Computed values

Within MACE-MPA-0 (machine-learned potential), Ga4AsSb3 (No. 8) (at 2 GPa) is found to have an average volume per atom of 27.2 Å³/atom.
Within AM05, MnPtAgGe (F-43m) is found to have an average volume per atom of 15.2 Å³/atom.
Within PET-OMat-S (machine-learned potential), TaMo5N6 (No. 12) (at 6 GPa) is found to have an average volume per atom of 10.0 Å³/atom.
Within PET-MAD-S 1.6 (machine-learned potential), RuCuAl4 (No. 11) is found to have an average volume per atom of 16.1 Å³/atom.
S (No. 221) (+1.5% uniaxial strain along [111]) was studied in AM05 (remark: doubtful: the k-mesh, or the interpolation on it, may be too coarse), where its average volume per atom equals 16.3 Å³/atom. When unstrained S (Fddd) is measured, the volume is 25.76 Å³/atom (298 K, diffraction).
Within DFT (PBE), α-V2O5 (-0.5% biaxial strain in the (100) plane) is found to have an average volume per atom of 13.2 Å³/atom. In the lab, unstrained V2O5 (Pmmn) shows a volume of 12.91 Å³/atom (diffraction).
CSi5 (C2/m) was studied in DFT (PBEsol), where its average volume per atom equals 16.4 Å³/atom.
Au3Cu3In2Sn (No. 156) was studied in DFT (PBE), where its average volume per atom equals 19.6 Å³/atom.
Within MACE-MPA-0 (machine-learned potential), Ge-III (+0.75% uniaxial strain along [110]) is found to have an average volume per atom of 22.0 Å³/atom. Experiment gives unstrained Ge (P43212) a volume of 20.45 Å³/atom (diffraction).
Within optB88-vdW, L12 MnPt3 (No. 221) (spins ferromagnetic) is found to have an average volume per atom of 15.2 Å³/atom. Experimentally, MnPt3 (Pm-3m) has a volume of 14.80 Å³/atom (diffraction).
Within DFT-LDA, TiMo3CN3 (P3m1) (+1.6% biaxial strain in the (0001) plane) is found to have an average volume per atom of 9.9 Å³/atom.
Within r2SCAN meta-GGA, Nb2O5 (Cm) is found to have an average volume per atom of 12.8 Å³/atom. In experiments on Nb2O5 (C2/c), the volume is 11.91 Å³/atom (diffraction).
CuO2 (No. 63) (at 5 GPa) was studied in r2SCAN+D3(BJ), where its average volume per atom equals 8.8 Å³/atom. Experiment gives CuO2 (Fmmm) at ambient pressure a volume of 18.93 Å³/atom (diffraction).
Within PET-OMAD-S (machine-learned potential), AgAl (R-3m) is found to have an average volume per atom of 16.1 Å³/atom.
Within MACE-MPA-0+D3(BJ) (machine-learned potential), CdZnSSe (P3m1) (at 4 GPa) is found to have an average volume per atom of 22.4 Å³/atom.
W2Mo (P-3m1) was studied in PET-OMat-S (machine-learned potential), where its average volume per atom equals 16.0 Å³/atom.